Calculated properties

Y3ScO6 (Cmc21) | r2SCAN | energy of formation: -3.86 eV/atom
macedonite (PbTiO3), -0.75% biaxial strain parallel to (100) | PBEsol | volume: 12.5 Å³/atom; vs observed: unstrained PbTiO3 (P4mm): volume 12.62 Å³/atom (298 K, diffraction)
Fe3Pt2 (I4/mmm) | PBEsol | density: 14.15 g/cm³ | mean distance to the nearest neighbour: 2.620 Å | lattice constant a: 2.663 Å | lattice constant c: 18.46 Å | mean distance from the Pt site to its 14 nearest neighbours: 2.804 Å
Hf1 S2 Se2 Sn1 (P3m1) | rVV10 | density: 5.787 g/cm³ | mean distance to the nearest neighbour: 2.649 Å | lattice constant a: 3.777 Å | lattice constant c: 12.06 Å | mean distance from the Hf site to its 6 nearest neighbours: 2.648 Å
Bi1 Cu6 In1 (Pmm2), +3.6% biaxial (001) strain at constant perpendicular cell length | PBEsol | density of states within about 0.2 eV of the Fermi level: 0.310 states/eV per atom
Ga3AlP4 (Cm), -1.5% biaxial strain in the (001) plane | PBE | lattice constant a: 14.24 Å | lattice constant b: 3.828 Å | lattice constant c: 6.751 Å | density: 3.646 g/cm³ | mean distance to the nearest neighbour: 2.365 Å | shortest distance from P to its first shell of neighbours: 2.357 Å
Pb2CdTe3 (P-3m1) | r2SCAN | volume: 32.5 Å³/atom
Al1 N4 Sc3 (Pm) | PBE | lattice constant a: 4.524 Å | lattice constant b: 3.579 Å | lattice constant c: 6.322 Å | density: 3.534 g/cm³ | mean distance to the nearest neighbour: 2.042 Å | β of the conventional cell: 90.04 °
Lu3ZrSe4 (Pm-3m) | PET-OMAD-S (machine-learned potential) | elastic constant C11: 191.3 GPa | elastic constant C12: 21.95 GPa | elastic constant C44: -5.55 GPa
Al6 Mo1 Ti1 (Cmmm) | r2SCAN | volume: 15.1 Å³/atom
As1 O6 Pb1 Sb1 (P312) | optB86b-vdW | mean electron mass: 0.37 m_e
Br3 Cl3 Cs2 Ge2 (Cm) | r²SCAN+D3(BJ) | hole mass (harmonic mean over directions): 0.093 m_e